C3H6N6O5 in P21/c, monoclinic (P = 1.5 GPa) was studied in DD-r2SCANH, where its computed band gap equals 4.7 eV. Within HSEsol, CSe2 in P42/mnm, tetragonal (shear strain of +0.75% between the [110] and [001] directions) is found to have a computed band gap of 3.2 eV. intermetallic Mo15Ru in Pm-3m, cubic was studied in DFT-r2SCAN, where its density equals 10.27 g/cm³, its mean distance to the nearest neighbour equals 2.714 Å, its lattice constant a equals 6.291 Å and its mean distance from the Mo site to its first shell of neighbours equals 2.844 Å. Within DFT-PBEsol, CuScOTe in P4/nmm, tetragonal is found to have a volume of 16 Å³/atom. Within DFT-r2SCAN, intermetallic BaCdPt in P4/nmm, tetragonal is found to have an elastic constant C44 of 24.08 GPa, a Poisson's ratio (Hill average) of 0.329, a longitudinal speed of sound in a polycrystal of 2.825 km/s, a transverse speed of sound in a polycrystal of 1.427 km/s and an elastic Debye temperature of 158.1 K. Ga5N3As2 in C2 was studied in DFT-PBEsol, where its computed band gap equals 0.5 eV. Within WC, intermetallic CrRhNi2 in F222, orthorhombic is found to have a density of states within about 0.4 eV of the Fermi level of 1.291 states/eV per atom and a largest spin moment on one atom of 1.532 μB. intermetallic SrMnSn in P4/nmm, tetragonal was studied in GAM, where its computed band gap equals 0.0 eV. KIn3Sb2Te2 in P-4m2, tetragonal was studied in DFT-r2SCAN (remark: doubtful: the cell is unstable against strain in DFT), where its elastic constant C11 equals 54.12 GPa, its elastic constant C12 equals 9.82 GPa, its elastic constant C13 equals 21.77 GPa, its elastic constant C33 equals 48.07 GPa and its elastic constant C44 equals -21.86 GPa. ordered Zr0.5Ti0.5PdSi2 in Pm, monoclinic (+0.75% biaxial strain parallel to (001)) was studied in DFT-r2SCAN, where its lattice constant a equals 4.883 Å, its lattice constant b equals 3.735 Å, its lattice constant c equals 6.885 Å, its density equals 6.140 g/cm³, its mean distance to the nearest neighbour equals 2.486 Å and its shortest distance from Ti to its first shell of neighbours equals 2.505 Å. Within LDA+U, Ag2UO4 (silver uranium oxide) in Cmmm, orthorhombic (remark: doubtful) is found to have a hole mass (harmonic mean over directions) of 1.225 m_e. C16H4F6P2S2 in P-1, triclinic was studied in rVV10 (remark: doubtful: the cell isn't fully relaxed), where its shear modulus (Hill average) equals 7.85 GPa, its Young's modulus (Hill average) equals 20.41 GPa and its Poisson's ratio (Hill average) equals 0.299. Ba2VO3H in Immm (at 3 GPa) was studied in DFT-HSE06, where its volume equals 14 Å³/atom. Within HSE06+D3, C22F14 in C2/m, monoclinic is found to have a volume of 13 Å³/atom. As measured, it has a volume of 12.50 Å³/atom (diffraction). BAlN2 in Pca21, orthorhombic (-1.5% biaxial strain parallel to (001)) was studied in DFT (LDA), where its mean electron effective mass equals 0.53 m_e. Within r2SCAN+D3(BJ), epsilon-Ti2N in P42/mnm (-4.5% uniaxial strain along [001], other dimensions held) is found to have a density of states within about 0.2 eV of the Fermi level of 0.425 states/eV per atom, an energy relative to the unstrained cell of 40.25 meV/atom and a uniaxial stress, positive in tension of -24.80 GPa. Within PET-OMat-S (machine-learned potential), intermetallic CrCo7 in P4/mmm, tetragonal is found to have a bulk modulus of 166 GPa. Within DFT-r2SCAN, CoAu3Al4 in P-3m1 is found to have a volume of 17 Å³/atom. Ta2CoNiSi4 (tantalum cobalt nickel silicide) in Pm, monoclinic was studied in DFT-r2SCAN, where its volume equals 13 Å³/atom. Within DFT-PBEsol, Ba2FeCuO4 (barium iron copper oxide) in C2/m, monoclinic (P = 4.5 GPa) is found to have a volume of 16 Å³/atom. YMn2C2 (yttrium manganese carbide) in I4/mmm, tetragonal (collinear AFM, moments changing sign from one (100) plane to the next) was studied in DFT (LDA) (remark: doubtful: it includes the strain energy of another functional's geometry), where its energy relative to the ferromagnetic start equals -3.70 meV per Mn atom. PdTa2O6 (palladium tantalum oxide) in Cmmm, orthorhombic was studied in DFT-PBEsol, where its formation energy equals -2.2 eV/atom. Within BEEF-vdW, vacancy-ordered double perovskite Rb2PdBr6 in Fm-3m, cubic is found to have a shear modulus (Hill average) of 5.67 GPa, a Young's modulus (Hill average) of 14.60 GPa and a Poisson's ratio (Hill average) of 0.287. Within revTPSS, Mg6STeSe4 in C2/m, monoclinic (remark: doubtful: it includes the strain energy of another functional's geometry) is found to have a formation energy of -1.3 eV/atom. Within DFT-PBEsol, W2CrRuN4 (tungsten chromium ruthenium nitride) in P3m1, trigonal is found to have a volume of 9 Å³/atom. intermetallic W2NbAl5 in I4/mmm, tetragonal was studied in DFT-r2SCAN, where its bulk modulus equals 167 GPa. ordered In0.5Ga0.5Te in I222, orthorhombic was studied in DFT-HSE06, where its computed smallest direct gap equals 0.477 eV. intermetallic LaPtPd2Ga2 in Cmmm, orthorhombic (-3.6% biaxial strain parallel to (010)) was studied in DFT-r2SCAN, where its density of states within about 0.2 eV of the Fermi level equals 0.514 states/eV per atom, its energy relative to the unstrained cell equals 41.12 meV/atom and its mean in-plane stress, positive in tension equals -10.27 GPa. Au5GaP (gold gallium phosphide) in P4/mmm, tetragonal was studied in DFT-PBEsol, where its density of states within about 0.2 eV of the Fermi level equals 0.329 states/eV per atom. In2GaAlSb4 in Amm2 (+0.5% biaxial strain in the (001) plane) was studied in DFT-PBEsol, where its lowest optical phonon at the zone centre (negative if imaginary) equals 33.35 cm⁻¹. Within DFT-r2SCAN, SrSnSe3 (strontium tin selenide) in Pm-3m, cubic is found to have a density of states within about 0.2 eV of the Fermi level of 0.479 states/eV per atom. HfTa2SiC4 in P3m1, trigonal was studied in HISS, where its volume equals 13 Å³/atom.